Simulation summary

Q: What does r²SCAN+D3(BJ) give for Sc8Se6Te5S (#6)?
A: The cell volume per atom is 26 A^3/atom.

Q: What does LDA give for Mg2Sc3Hf (#123)?
A: The D(E) averaged from about 0.4 eV below to about 0.4 eV above E_F is 1.111 states/eV per atom.

Task: estimate the HSE06 result for a (100) film of ScHfSn (about 8 Å thick ({110} on the underlying tetragonal axes), with Ti for the outermost Sc).
Answer: workfunction 3.7 eV

Q: What does rMS-RPBEl give for a Cd substitutional on Rh in Nb3Rh (#223) (Cd doping level: 12.5%)?
A: The D(E) averaged from about 0.4 eV below to about 0.4 eV above E_F is 0.914 states/eV per atom.

Task: estimate the PBEsol result for an I substitutional on S (site 1 of 3) in Li5GaS4 (#11) (1 of 16 replaced).
Answer: calculated largest gap near E_F 1.996 eV and calculated ε(lowest unoccupied) − ε(highest occupied) 0.103 eV

Task: estimate the HSE06 result for a Fe substitutional on Ru in Sc2RuAgC (#123) (1 of 6 replaced).
Answer: substitutional energy 0.7 eV

Q: What does r2SCAN give for the neutral Pt vacancy (next to 2 Pt, 8 Si and 4 W) in TiWPt2Si4 (#123) (32-atom supercell, elemental reference states)?
A: The formation enthalpy is 1.7 eV.

Task: estimate the OFR2 result for Re substituting for Ir in A15 Ti3Ir (Pm-3n) (1 in 8).
Answer: D(E) averaged from about 0.4 eV below to about 0.4 eV above E_F 1.362 states/eV per atom

Task: estimate the LDA result for NbFeP (Pnma).
Answer: cell volume per atom 12 A^3/atom

Q: What does r²SCAN+rVV10 give for the (10-10) facet of TiNi3Zn2 (#164) (d_slab = 10.6 Å)?
A: The D(E) averaged from about 0.2 eV below to about 0.2 eV above E_F is 0.668 states/eV per atom.

Q: What does HISS give for the neutral Ti vacancy in MgTi2Pd4Zn (#166) (supercell of 32 atoms)?
A: The D(E) averaged from about 0.4 eV below to about 0.4 eV above E_F is 0.574 states/eV per atom.

Task: estimate the PBEsol result for MnPt4Fe5 (#83).
Answer: formation energy from the elements -0.1 eV per atom

Task: estimate the HSE06 result for a B substitutional on Ge in perovskite ZnGeO3 (#62) (B doping level: 12.5%).
Answer: lattice constant a 4.995 Å, b 7.324 Å, lattice parameter c 5.098 Å, mean dopant-site bond length (CN = 6) 1.885 Å and volumetric strain based on volume per atom 0.823 %

Task: estimate the r2SCAN result for the (1 1 0) facet of Rb2PdF3Cl (#38) (d_slab = 7.1 Å).
Answer: calculated bandgap 2.2 eV

Task: estimate the LAK result for Sc2Rh5P2 (P4/mmm).
Answer: D(E) averaged from about 0.4 eV below to about 0.4 eV above E_F 0.481 states/eV per atom

Q: What does rev-vdW-DF2 give for ZrSn4S10 (C2/m)?
A: The calculated bandgap is 0.7 eV.

Q: What does PBEsol give for NiAu3 (#123)?
A: The cell volume per atom is 15 A^3/atom.

Task: estimate the HSE06+BSE result for an isolated sheet of BiSeBr (#186) (2 layers thick).
Answer: lowest direct exciton binding energy 0.350 eV and photon energy of the first optically allowed exciton resonance 1.809 eV

Task: estimate the LDA result for an O substitutional on Cl in PbN3Cl (#11) (1 of 6 replaced).
Answer: calculated largest gap near E_F 2.690 eV and calculated ε(lowest unoccupied) − ε(highest occupied) 0.000 eV

Task: estimate the r2SCAN result for a Hg substitutional on In (site 2 of 2) in In4Al3Sb7 (#44) (1 of 8 replaced).
Answer: lattice constant a 4.488 Å, b 31.66 Å, lattice parameter c 6.396 Å, mean dopant-site bond length (CN = 4) 2.791 Å and volumetric strain based on volume per atom -0.327 %

Task: estimate the HISS result for the (100) surface of Ga4GeSb2Te (I-42m) (9.0 Å film).
Answer: calculated direct gap E_g,dir 0.626 eV

Task: estimate the LDA result for Ir substituting for Pt in HfPtSi (Pnma) (1 in 8) (remark: doubtful: it includes the strain energy of another functional's geometry).
Answer: substitutional energy 0.1 eV

Q: What does PBEsol+DMFT give for Pd4AgSn (#12)?
A: The max. long-lived d moment (PM state) is 0.015 μB, the maximum equal-time d-shell moment is 0.641 μB and the quasiparticle mass renormalisation is 1.030.

Task: estimate the HISS result for the (11-20) facet of Hf2ZrNbN4 (#187) (d_slab = 4.6 Å).
Answer: workfunction 4.0 eV

Task: estimate the r2SCAN result for the (11-20) surface of In2PAs (P-6m2) (9.7 Å film).
Answer: workfunction 5.2 eV

Q: What does HSE06 give for a neutral As vacancy in Mo2P3As (Cm) (36-atom cell)?
A: The D(E) averaged from about 0.4 eV below to about 0.4 eV above E_F is 0.199 states/eV per atom.

Q: What does PBEsol give for SeO2 (#92)?
A: The cell volume per atom is 14 A^3/atom.
In the lab, SeO2 (P42/mbc) shows a volume of 14.75 Å³/atom (286 K, diffraction).

Q: What does r2SCAN give for Y5Bi4Te (#87)?
A: The calculated bandgap is 0.0 eV.

Task: estimate the HSE06 result for Hg substituting for In (site 1 of 2) in monoclinic InVO4 (C2/m) (1 in 4) (remark: doubtful: it includes the strain energy of another functional's geometry).
Answer: substitutional energy 5.7 eV

Task: estimate the r²SCAN+D3(BJ)-ATM+SOC result for the (1 1 1) facet of Ca2Rh (#225) (d_slab = 3.9 Å).
Answer: D(E) averaged from about 0.2 eV below to about 0.2 eV above E_F 0.761 states/eV per atom

Q: What does PBEsol give for SrNiCu2 (R-3m)?
A: The bulk modulus B is 70 GPa.

Task: estimate the vdW-DF result for Cu2CdSnS4 (#42).
Answer: calculated bandgap 0.4 eV
Experiment gives Cu2CdSnS4 (I-42m) a band gap of 1.45 eV.